How well do first-principles methods describe PaBr5 (P21/c)?

Formation energy
- calculated, r²SCAN+rVV10: -1.562 eV/atom
- lab: -864.9 kJ/mol, or -1.494 eV/atom (formation enthalpy, 298 K, solution calorimetry)